DFT results

1. cubic Cu1 Li1 (space group Pm-3m): DFT (PBE) electronic DOS in a window of about ±0.2 eV centered on the Fermi energy 0.301 states/eV per atom, elastic stiffness constant C11 41.46 GPa, elastic stiffness constant C12 51.22 GPa, elastic stiffness constant C44 42.16 GPa
2. monoclinic C1 Nb1 Ta1 (space group P2/m): DFT (PBE) electronic DOS in a window of about ±0.2 eV centered on the Fermi energy 0.309 states/eV per atom
3. trigonal Co2 Pd1 (space group P-3m1): PW91 electronic DOS in a window of about ±0.2 eV centered on the Fermi energy 0.890 states/eV per atom, average band velocity magnitude at E_F 3.670 10⁵ m/s, spin polarization near E_F -61.81 %, maximum local spin moment 1.842 μ_B
4. monoclinic Sb2 Te3 (space group C2/c): r²SCAN+D3(BJ) electronic DOS in a window of about ±0.2 eV centered on the Fermi energy 0.299 states/eV per atom, structural energy difference relative to the Pnma form 105.0 meV/atom
5. B2 RuTi (space group Pm-3m): DFT (PBEsol) electronic DOS in a window of about ±0.2 eV centered on the Fermi energy 0.254 states/eV per atom, average band velocity magnitude at E_F 7.313 10⁵ m/s, Voigt–Reuss–Hill shear modulus 116.3 GPa, E_Hill 299.4 GPa, elastic stiffness constant C11 447.9 GPa, elastic stiffness constant C12 127.8 GPa
6. CuGaTe2 (space group R3m): rev-vdW-DF2 electronic DOS in a window of about ±0.2 eV centered on the Fermi energy 0.526 states/eV per atom, average band velocity magnitude at E_F 6.750 10⁵ m/s
7. hexagonal Co3 Mn1 (space group P-6m2): r2SCAN meta-GGA electronic DOS in a window of about ±0.2 eV centered on the Fermi energy 0.863 states/eV per atom, average band velocity magnitude at E_F 2.698 10⁵ m/s, spin polarization near E_F -65.31 %, maximum local spin moment 3.368 μ_B; vs observed: Co0.75Mn0.25 (alloy, Fm-3m): ordered moment 0.6 μB (for Co, average moment)
8. tetragonal Al1 Bi2 Fe1 O6 (space group P4/mmm), under 6 GPa: DFT (PBE) electronic DOS in a window of about ±0.2 eV centered on the Fermi energy 0.305 states/eV per atom, spin polarization near E_F -57.75 %
9. Ga4NPSb2 (space group R3m), at 1 GPa: optB88-vdW electronic DOS in a window of about ±0.2 eV centered on the Fermi energy 0.153 states/eV per atom
10. WTiO4 (space group Cmmm), +2% biaxial strain in the (010) plane: DFT (PBE) electronic DOS in a window of about ±0.2 eV centered on the Fermi energy 0.668 states/eV per atom
11. tetragonal Ca1 Hg2 Sb2 (space group I4/mmm), under 4 GPa: r²SCAN+rVV10 electronic DOS in a window of about ±0.2 eV centered on the Fermi energy 0.433 states/eV per atom
12. ZrTaNb2N4 (space group P3m1), +2.4% biaxial strain in the (0001) plane: DFT-LDA electronic DOS in a window of about ±0.2 eV centered on the Fermi energy 0.268 states/eV per atom, strain energy 26.07 meV/atom, avg. in-plane stress (+ = tension) 15.83 GPa